Calculated properties

crystal  symmetry  system  theory  remark  result  measured
Na4Y2ScInSe8  C2/m  -  DFT-r2SCAN  -  ΔE<sub>f</sub> -1.70 eV/atom  -
ScNi2Sb  P63/mmc  (10-10) surface, 7.2 Å film  DFT-r2SCAN  -  work function 3.64 eV  -
Sn5Ge7  P3  In substituting for Sn (next to 1 Ge and 3 Sn), 1 in 15  DFT (LDA)  doubtful: it includes the strain energy of another functional's geometry  substitutional energy 0.25 eV  -
tetragonal ZnAl<sub>2</sub>Se<sub>4</sub>  No. 121  (101) surface, 4.9 Å film  DFT-r2SCAN  -  surface formation energy 0.48 J/m²  -
triclinic Sn<sub>4</sub>GeSSe<sub>9</sub>  No. 1  neutral S self-interstitial, 30-atom cell  HSE06+D3(BJ)  -  theoretical electronic gap between occupied and empty levels 0.000 eV  -
monoclinic BaSeAsPO<sub>8</sub>  No. 8  -  DFT-PBEsol  -  maximum zone-centre vibrational frequency of the computational cell 1097 cm-1  -
hexagonal La<sub>2</sub>Cu<sub>6</sub>P<sub>3</sub>  No. 189  (10-10) surface, 6.2 Å film  DFT-r2SCAN  -  work function 2.72 eV  -
orthorhombic Zr<sub>3</sub>Ni<sub>4</sub>Si<sub>4</sub>  No. 71  -  DFT-r2SCAN  -  ΔE<sub>f</sub> -0.92 eV/atom  -
tetragonal Hf<sub>2</sub>NbAg  No. 123  (110) surface, 7.1 Å film  HISS  doubtful  average DOS within approximately ±0.2 eV of the Fermi level 1.013 states/eV per atom  -
tetragonal Y<sub>2</sub>Sc<sub>2</sub>Cu<sub>4</sub>O<sub>4</sub>Te<sub>3</sub>Se  No. 107  -  DFT-HSE06  doubtful: it includes the strain energy of another functional's geometry  YScCu<sub>2</sub>O<sub>2</sub>Se<sub>2</sub>–YScCu<sub>2</sub>O<sub>2</sub>Te<sub>2</sub> mixing energy (P4mm endmembers as reference) 8.596 meV/atom  -
orthorhombic InPd<sub>4</sub>BiSb<sub>2</sub>  No. 44  -  r²SCAN+SOC  doubtful: it includes the strain energy of another functional's geometry  ΔE<sub>f</sub> -0.41 eV/atom  -
orthorhombic TiIrO<sub>4</sub>  No. 31  neutral O monovacancy (next to 2 Ir and 1 Ti), 48-atom cell  DFT-HSE06  doubtful: the average over energy may be far from the value at the Fermi level itself, and can even change the other way  average DOS within approximately ±0.4 eV of the Fermi level 0.219 states/eV per atom  -
rhombohedral Y<sub>2</sub>Hf<sub>3</sub>Zn<sub>2</sub>  No. 160  Ga substituting for Zn (next to 4 Hf, 4 Y and 3 Zn), 1 in 8  DFT-HSE06  -  substitutional energy -0.52 eV  -
Zr5Ru  C2/m  (100) surface, 5.1 Å film  r²SCAN+SOC  -  average DOS within approximately ±0.2 eV of the Fermi level 1.365 states/eV per atom  -
hexagonal YAgAl  No. 187  neutral Y-on-Ag antisite defect, 36-atom cell, from the pure elements  OFR2  doubtful: it includes the strain energy of another functional's geometry  E<sub>form</sub> 1.50 eV  -
2H-WTe<sub>2</sub>  -  Sn substituting for Te, 1 in 16  TM  doubtful: it includes the strain energy of another functional's geometry  substitutional energy 2.09 eV  -
Cd3O2Cl2  P21/c  -  DFT-HSE06  -  minimum distance between any two atoms 2.135 angstrom  -
monoclinic LaIr<sub>4</sub>Zn<sub>8</sub>  No. 12  -  DFT-r2SCAN  -  a 10.25 angstrom; cell length b 8.605 angstrom; unit-cell parameter c 5.588 angstrom  -
cubic Ta<sub>3</sub>Ga<sub>2</sub>N  No. 213  -  PET-MAD-S 1.6 (machine-learned potential)  without LO-TO splitting  maximum zone-center phonon frequency (no LO-TO splitting) 570 cm-1  -
hexagonal Mo<sub>2</sub>Ga<sub>2</sub>C  No. 194  -  DFT-r2SCAN  -  a 3.049 angstrom; unit-cell parameter c 17.96 angstrom  a = 3.031, c = 18.11 Å
Ba3PtAs4  Immm  neutral He interstitial, 40-atom cell  r²SCAN0  doubtful  theoretical widest DOS gap near the Fermi level E<sub>F</sub> 0.978 eV; theoretical electronic gap between occupied and empty levels 0.978 eV  -
orthorhombic In<sub>3</sub>GaAs<sub>3</sub>Sb  No. 38  neutral In monovacancy (next to 4 As), 32-atom cell  DFT-r2SCAN  -  average outward breathing displacement of the defect's nearest neighbours -0.243 angstrom; maximum host-atom displacement 0.301 angstrom  -
Tl3In3Ga2C6  Pm  -  DFT-r2SCAN  doubtful: the cell and its end members may not have kept one structure  In<sub>3</sub>Ga<sub>5</sub>C<sub>6</sub>–Tl<sub>5</sub>In<sub>3</sub>C<sub>6</sub> mixing energy (Pm endmembers as reference) 42.89 meV/atom  -
hexagonal Au<sub>5</sub>Ag  No. 187  -  TASK  -  average DOS within approximately ±0.4 eV of the Fermi level 0.253 states/eV per atom  -
tetragonal CoNiAl  No. 109  Ge substituting for Al (next to 2 Al, 6 Co and 4 Ni), 12.5% Ge  DFT-PBEsol  -  average DOS within approximately ±0.4 eV of the Fermi level 1.111 states/eV per atom; spin polarisation in the vicinity of the Fermi level -36.87 %; M<sub>tot</sub> per cell 7.067 μ_B; largest local spin magnetic moment μ<sub>spin</sub> 0.955 μ_B  -
monoclinic Ca<sub>2</sub>RuIrSn<sub>4</sub>  No. 6  -  BEEF-vdW  -  average DOS within approximately ±0.4 eV of the Fermi level 0.481 states/eV per atom  -
cubic Ce<sub>3</sub>AlN  No. 221  Pb substituting for Al, 1 in 7  PET-OMat-S (machine-learned potential)  -  substitutional energy -0.62 eV  -
FeNi4Al  C2/m  (100) surface, 3.8 Å film  DFT-PBEsol  -  net spin moment 0.81 μB/atom  -
ScAg2Sb  P4/mmm  Nb substituting for Sc, 1 in 8  DFT-HSE06  -  average DOS within approximately ±0.4 eV of the Fermi level 0.263 states/eV per atom  -
monoclinic Y<sub>6</sub>SiAs<sub>2</sub>Se<sub>3</sub>  No. 12  neutral Se monovacancy (site 2 of 2), 36-atom cell  mTASK  -  average DOS within approximately ±0.4 eV of the Fermi level 0.263 states/eV per atom  -
triclinic InAl<sub>3</sub>P<sub>3</sub>As  No. 1  Ga substituting for Al (site 2 of 3), 1 in 12  DFT-r2SCAN  -  theoretical widest DOS gap near the Fermi level E<sub>F</sub> 1.822 eV; theoretical electronic gap between occupied and empty levels 1.822 eV  -
monoclinic MgCdSe<sub>2</sub>  No. 8  (010) surface, 8.5 Å film  DFT-PBEsol  -  surface formation energy 0.41 J/m²  -